Calculated properties

Task: estimate the r2SCAN+U result for jimboite (Mn3B2O6).
Answer: atomic volume 10.5 Å^3/atom
In the lab, Mn3B2O6 (Pnnm) shows a volume of 10.35 Å³/atom (diffraction).

Q: What does DFT (r2SCAN) give for BaPd2As2 in P4/nmm?
A: The atomic volume is 21.1 Å^3/atom.

Q: What does DFT (PBE) give for cubic Mg3Dy in Pm-3m, no. 221?
A: The atomic volume is 25.4 Å^3/atom.
When Mg3Dy (Fm-3m) is measured, the volume is 23.99 Å³/atom (diffraction).

Task: estimate the DFT (PBE) result for Mn4Pt5 in I4/mmm.
Answer: atomic volume 14.7 Å^3/atom

Task: estimate the DFT (r2SCAN) result for SrCoOS in P63mc.
Answer: atomic volume 18.5 Å^3/atom

Task: estimate the DFT (r2SCAN) result for hexagonal Ru8B7P in P-6m2, no. 187.
Answer: atomic volume 10.5 Å^3/atom

Q: What does DFT (r2SCAN) give for tetragonal WRb2Br6Cl in I4_1/amd, no. 141?
A: The atomic volume is 36.1 Å^3/atom.

Q: What does r2SCAN+U give for CaMo2O4 in Fd-3m?
A: The atomic volume is 13.7 Å^3/atom.

Q: What does r2SCAN+rVV10 give for tetragonal Fe2CuLiTe4 in I-42m, no. 121?
A: The atomic volume is 27.0 Å^3/atom.

Q: What does PBE+U give for tetragonal V2MnO6 in I4/mmm, no. 139?
A: The atomic volume is 29.5 Å^3/atom.
Measurements on V2MnO6 (C2/m) find a volume of 11.39 Å³/atom (diffraction).

Task: estimate the DFT (r2SCAN) result for hexagonal Ga2Na2As2O in P-6m2, no. 187.
Answer: atomic volume 19.7 Å^3/atom

Task: estimate the DFT (r2SCAN) result for TmAgPb in P-62m.
Answer: atomic volume 23.9 Å^3/atom

Q: What does DFT (PBE) give for trigonal ZrSi3C4 in P3m1, no. 156?
A: The atomic volume is 11.4 Å^3/atom.

Task: estimate the DFT (r2SCAN) result for orthorhombic GeP2 in Cmc2_1, no. 36.
Answer: atomic volume 23.6 Å^3/atom

Task: estimate the DFT (r2SCAN) result for melanothallite (Cu2OCl2).
Answer: atomic volume 17.6 Å^3/atom
In experiments on it, the volume is 17.32 Å³/atom (293 K, diffraction).

Q: What does r2SCAN+rVV10 give for rhombohedral Sc3Au3Hg2S8 in R-3m, no. 166?
A: The atomic volume is 23.4 Å^3/atom.

Task: estimate the DFT (PBE) result for triclinic Mn3S14 in P-1, no. 2.
Answer: atomic volume 28.5 Å^3/atom

Q: What does r2SCAN+rVV10 give for cubic Cu3Lu3Sb4 in I-43d, no. 220?
A: The atomic volume is 20.8 Å^3/atom.

Q: What does DFT (r2SCAN) give for tetragonal PtZr7Mg2 in P4/mmm, no. 123?
A: The atomic volume is 22.4 Å^3/atom.

Q: What does DFT (r2SCAN) give for monoclinic Cu2AsO4Cl in P2_1/m, no. 11?
A: The atomic volume is 14.1 Å^3/atom.
Measurements on it find a volume of 13.96 Å³/atom (diffraction).

Q: What does DFT (r2SCAN) give for beta-Li3PS4?
A: The atomic volume is 20.2 Å^3/atom.

Task: estimate the DFT (r2SCAN) result for monoclinic Hg15Mn2O3 in C2/m, no. 12.
Answer: atomic volume 21.9 Å^3/atom

Task: estimate the DFT (r2SCAN) result for hexagonal Be3Ni2Nb in P6/mmm, no. 191.
Answer: atomic volume 10.7 Å^3/atom

Task: estimate the DFT (r2SCAN) result for Ba2NiIrO6 in Fm-3m.
Answer: atomic volume 13.0 Å^3/atom

Q: What does hybrid DFT (HSE06) give for cubic MgSO4 in P-43m, no. 215?
A: The atomic volume is 10.6 Å^3/atom.
Experimentally, MgSO4 (Pnma) has a volume of 11.39 Å³/atom (300 K, diffraction).

Q: What does r2SCAN+rVV10 give for Lu3O3(BO3) in C2/m?
A: The atomic volume is 11.9 Å^3/atom.

Q: What does hybrid DFT (HSE06) give for orthorhombic AlSc3O6 in Pna2_1, no. 33?
A: The atomic volume is 11.6 Å^3/atom.

Q: What does r2SCAN+rVV10 give for Pd3Se5Cl in P-1?
A: The atomic volume is 22.0 Å^3/atom.

Task: estimate the r2SCAN+rVV10 result for monoclinic Hg3Li2S4 in Cm, no. 8.
Answer: atomic volume 21.6 Å^3/atom

Task: estimate the r2SCAN+U result for monoclinic CrLiCl2F in C2/c, no. 15.
Answer: atomic volume 18.2 Å^3/atom

Task: estimate the r2SCAN+rVV10 result for orthorhombic Rb2Fr2OBr2 in Pbam, no. 55.
Answer: atomic volume 39.0 Å^3/atom

Task: estimate the r2SCAN+U result for triclinic Ti6Ca6GeF40 in P-1, no. 2.
Answer: atomic volume 16.3 Å^3/atom